Computed values

In experiments on bulk Ag3PS4 (Pmn21), the optical gap is 2.43 eV (at room temperature, by diffuse reflectance). According to DFT-PBE, a (100) slab of Ag<sub>3</sub>PS<sub>4</sub> (silver thiophosphate) (Pmn2<sub>1</sub>) (7.5 Å thick film) has a computed minimum direct energy gap of 2.159 eV. At the r2SCAN+D3(BJ) level, a 2D sheet of VF<sub>4</sub> (vanadium tetrafluoride) (P2<sub>1</sub>/c) (1L nanosheet) shows an ionisation energy of 8.31 eV. According to DFT (r2SCAN), a neutral Ga vacancy (site 4 of 5) in InGa5N6 (P1) (24-atom cell) has a mean outward NN displacement Δr around the defect of 0.179 Å and a maximum displacement of a host atom from its unrelaxed position of 0.212 Å. At the PET-OMAD-S (machine-learned potential) level, ordered Zn<sub>0.25</sub>Cd<sub>0.75</sub>Te<sub>0.25</sub>Se<sub>0.5</sub>S<sub>0.25</sub> (Cm) shows a V/N of 27.1 Å³/atom. At the PET-OMat-S (machine-learned potential) level, a (110) slab of MoAs (molybdenum monoarsenide) (I4<sub>1</sub>md) (7.1 Å thick film) shows a surface energy of 1.54 J m-2. According to DFT-PBEsol, a 2D sheet of C1 Te1 W1 (Cmc2<sub>1</sub>) (1L nanosheet) (remark: doubtful: it includes the strain energy of another functional's geometry) has an E<sub>f</sub> of 0.57 eV atom⁻¹. At the DFT-PBEsol level, TaMoN2 (P-3m1) shows a N(E) within ~0.2 eV of E<sub>F</sub> of 0.392 states/eV per atom and a mean Fermi velocity ⟨v<sub>F</sub>⟩ of 6.191 10⁵ m/s. According to DFT (r2SCAN), a Br-on-S substitution (Br<sub>S</sub>) (4-fold site) in a sheet of Bi1 Ca1 F1 S2 (x_Br = 12.5%) (remark: doubtful) has a work function φ of 5.35 eV.